[PBEsol on HSE06 bands+SOC] Al2 B1 In1 N4 (No. 111): electron mobility (directional average, 300 K) = 763.2 cm²/Vs, electron mobility in the ab plane at 300 K = 860.9 cm²/Vs, electron mobility (∥ c, 300 K) = 567.8 cm²/Vs, electron mobility along the stress direction at 300 K = 567.8 cm²/Vs, average electron mobility perpendicular to the stress at 300 K = 860.9 cm²/Vs, μ_p at 300 K (isotropic average) = 195.0 cm²/Vs
[PBEsol on HSE06 bands+SOC] Al1 B1 N2 (No. 160), (0001) in-plane biaxial strain of +1.6%: electron mobility (directional average, 300 K) = 197.2 cm²/Vs, average electron mobility in the strained plane at 300 K = 162.3 cm²/Vs, electron mobility μ_⊥ (perpendicular to the strained plane, T = 300 K) = 266.9 cm²/Vs, μ_p at 300 K (isotropic average) = 29.99 cm²/Vs, average hole mobility in the strained plane at 300 K = 40.15 cm²/Vs, hole mobility μ_⊥ at 300 K (perpendicular to the strain plane) = 9.659 cm²/Vs
[PBEsol on HSE06 bands+SOC] zinc-blende GaAs (No. 216), (001) in-plane biaxial strain of +2.4%: electron mobility (directional average, 300 K) = 10650 cm²/Vs, average electron mobility in the strained plane at 300 K = 10240 cm²/Vs, electron mobility μ_⊥ (perpendicular to the strained plane, T = 300 K) = 11480 cm²/Vs, μ_p at 300 K (isotropic average) = 1116 cm²/Vs, average hole mobility in the strained plane at 300 K = 726.6 cm²/Vs, hole mobility μ_⊥ at 300 K (perpendicular to the strain plane) = 1895 cm²/Vs; vs expt.: unstrained GaAs (F-43m): electron mobility = 8500 cm²/(V s) (300 K, handbook's upper value for pure samples); unstrained GaAs (zincblende, F-43m): hole mobility = 400 cm²/(V s) (300 K, pure)
[PBEsol on HSE06 bands+SOC] C (No. 227): electron mobility (directional average, 300 K) = 1857 cm²/Vs, μ_p at 300 K (isotropic average) = 2588 cm²/Vs; vs expt.: electron mobility = 0.18 m²/(V s) (diamond, low field), hole mobility = 1600 cm²/(V s) (diamond, 300 K, heavy holes)